Computed values

We ran MACE-MPA-0 (machine-learned potential) on Ba2BiSbO2Te3 (space group Cm) (remark: without LO-TO splitting) and found that its highest zone-center phonon is 560 cm⁻¹.
When α-Fe (ε_biax = +3% in the (110) plane) is calculated with LDA (VWN), the magnetic moment is 2.13 μB per atom. As measured, unstrained Fe (bcc, Im-3m) has a saturation moment per atom of 2.2 μB (0 K).
When HfO₂ (space group Pbca) is calculated with r2SCAN meta-GGA, the volume is 12.9 Å³ per atom. When it is measured, the volume is 11.04 Å³/atom (diffraction).
When Rb₃AlF₆ (space group I4/mmm) is calculated with PET-MAD-S 1.6 (machine-learned potential), the elastic constant C11 is 59.43 GPa, the elastic constant C12 is 5.81 GPa, the elastic constant C13 is 31.35 GPa, the elastic constant C33 is 99.45 GPa and the elastic constant C44 is 12.28 GPa.
We ran rSCAN on NaTlMnH₆ (space group F-43m) (remark: not the ground state) and found that its magnetic moment is 0.33 μB per atom.
When Cu₂HgSiSeTe₃ (space group Cm) (ordered, space group Cm, 50% unlike pairs) is calculated with r2SCAN meta-GGA, the density of states within about 0.4 eV of the Fermi level is 0.275 states/eV per atom and the energy relative to the Cm order with 67% unlike pairs is 79.45 meV/atom.
We ran DFT (PBEsol) on Ruddlesden–Popper Sr₃Ti₂O₇ (space group I4/mmm) and found that its volume is 12.7 Å³ per atom. Experiment gives it a volume of 12.92 Å³/atom (diffraction).
We ran HSE06 hybrid DFT on Ga₄Sb₃As₇ (space group R3) and found that its calculated band gap is 0.46 eV.
We ran PBEsol+D3(BJ) on Li₂HgSiSe₄ (space group Ama2) and found that its electron effective mass is 0.13 electron masses.
When CdMg₃O₄ (space group Pmm2) is calculated with r2SCAN meta-GGA (remark: doubtful), the hole mass (harmonic mean over directions) is 2.299 m_e.
We ran DFT (PBEsol) on La₂Au₆Tl (space group P-3m1) (in the La₂Au₆Al lattice) and found that its bulk modulus is 133 GPa.
We ran AM05 on Ta₂O₅ (space group C2/m) ([001], [010] shear strain component = +4.5%) and found that its calculated band gap is 3.27 eV. As measured, unstrained Ta2O5 (phase not stated) has a band gap of 3.9 eV.
We ran r2SCAN+D3(BJ) on C₆H₈N₂O₂ (space group P2₁/c) and found that its volume is 8.4 Å³ per atom. Experiment gives it a volume of 9.31 Å³/atom (293 K, diffraction).
When Ru₃Co₂Rh₃ (space group Pmm2) is calculated with PET-OMat-S (machine-learned potential), the volume is 13.2 Å³ per atom.
When CrN (space group I4/mmm) is calculated with RPA@PBEsol (remark: doubtful: it includes the strain energy of another functional's geometry), the formation energy is -0.45 eV per atom. In experiments on CrN (Fm-3m), the formation enthalpy is -117.2 kJ/mol, or -0.6073 eV/atom (298 K).
We ran DFT (PBEsol) on Mg₂PbSnS₄ (space group P2/m) (remark: without LO-TO splitting) and found that its highest zone-center phonon is 265 cm⁻¹.
We ran DFT (PBEsol) on MnGeSe₄ (space group C2/m) (in the MnGeS₄ lattice) and found that its calculated band gap is 0.00 eV.
When Nb₅CN₄ (space group R-3m) (under an applied pressure of 5 GPa) is calculated with DFT-LDA, the calculated band gap is 0.00 eV.
When MnFe₃Co₂ (space group Pm) is calculated with optB88-vdW, the magnetic moment is 2.09 μB per atom.
We ran MS0 on SrBi₂S₄ (space group R3m) (ordered, space group R3m, 20% unlike pairs) (remark: doubtful: it includes the strain energy of another functional's geometry) and found that its energy relative to the R-3m order with 40% unlike pairs is 205.5 meV/atom.
When Rb₂UO₄ (space group I4/mmm) is calculated with DFT (PBEsol), the lowest optical phonon at the zone centre (negative if imaginary) is 74.92 cm⁻¹, the mean electronic relative permittivity is 3.916, the long-wavelength refractive index (mean over directions) is 1.979 and the birefringence (extraordinary less ordinary index) is -0.263.
We ran MS-PBEl on C₂₈H₁₄O₆ (space group P2₁/c) (remark: doubtful: it includes the strain energy of another functional's geometry) and found that its formation energy is -0.22 eV per atom.
We ran HSE06 hybrid DFT on LaScOSe2 (space group P4/nmm) (on the lattice of LaInOSe2) and found that its calculated smallest direct gap is 1.030 eV.
When SrPbCu₄O₆ (space group C2/m) (uniaxial [100] strain of -4.5%, laterally clamped) is calculated with DFT (PBEsol), the energy relative to the unstrained cell is 27.45 meV/atom and the uniaxial stress, positive in tension is -15.41 GPa.